MACE-MPA-0 (machine-learned potential) gives hexagonal MoCo7 (P-6m2, #187) (remark: without LO-TO splitting) an ω_max(Γ) of 237 cm-1.
HSE predicts that monoclinic Ti3Nb2Mo2 (C2/m, #12) has a ΔH_f of 0.0 eV/atom.
r²SCAN gives cubic Cr3Ni (Pm-3n, #223) (under biaxial strain of -0.5% in the (001) plane) a reflectance R at λ = 589 nm of 71.03 %, a real part of the complex refractive index at 589 nm of 3.560, an extinction coefficient κ (λ = 589 nm) of 5.325, a real part of the complex refractive index at 193 nm of 0.816 and an extinction coefficient κ (λ = 193 nm) of 2.475.
r²SCAN predicts that orthorhombic Pb2MgSe3 (Immm, #71) has a ΔH_f of -0.9 eV/atom.
rev-vdW-DF2 predicts that AlSeF (P-1) has a Voigt–Reuss–Hill shear modulus of 12.74 GPa, an E_VRH of 32.94 GPa and a VRH Poisson's ratio of 0.292.
GGA-PBEsol predicts that wurtzite cadmium(II) oxide has a V/N of 16 Å3/atom. When CdO (Fm-3m) is measured, the volume is 12.95 Å³/atom (diffraction).
r²SCAN predicts that orthorhombic MnPd3Ag4 (Immm, #71) has a crystallographic density D_x of 10.40 g/cm3, an average nearest-neighbour interatomic distance of 2.780 Å, a lattice parameter a of 3.920 Å, a b of 4.091 Å, a c-axis length of 16.05 Å and a mean bond length between the Ag site and its 12 nearest neighbours of 2.848 Å.
AK13 gives ilmenite-type zinc metagermanate (R-3, #148) (+2.25% [0001]/[1-100] shear strain) (remark: doubtful) a hole conductivity effective mass (directional harmonic mean) of 2.332 m_e.
PET-MAD-S 1.6 (machine-learned potential) predicts that tetragonal PbSn2ZnSe4 (P4mm, #99) has a lowest zone-center optical phonon frequency (negative if imaginary) of -119.1 cm-1.
GGA-PBEsol predicts that monoclinic Co5Pd2Ni5 (C2/m, #12) has a DOS near E_F (about ±0.4 eV) of 1.157 states/eV per atom, a spin polarisation of the electronic states near the Fermi level of -66.59 % and a maximum spin magnetic moment on a single atom of 1.744 μB.
BEEF-vdW predicts that monoclinic Y6Cu6InGe2 (C2/m, #12) has a theoretical band gap of 0.0 eV.
r²SCAN predicts that CrInO4 (P-3m1) has a V/N of 16 Å3/atom.
optB86b-vdW predicts that rhombohedral AsSb2Se4 (R-3m, #166) has a DOS near E_F (about ±0.2 eV) of 0.412 states/eV per atom.
r²SCAN predicts that Sr2FeZnO6 (Fm-3m) (at 9 GPa) has a V/N of 11 Å3/atom.
GGA-PBEsol gives cubic LiTiRhPb (F-43m, #216) (remark: without LO-TO splitting) an ω_max(Γ) of 386 cm-1.
GGA-PBEsol gives hexagonal NaPuCO5 (P63/mmc, #194) (+3.6% biaxial strain parallel to (11-20), zero out-of-plane strain) a net magnetic moment μ of 0.4 Bohr magnetons per atom.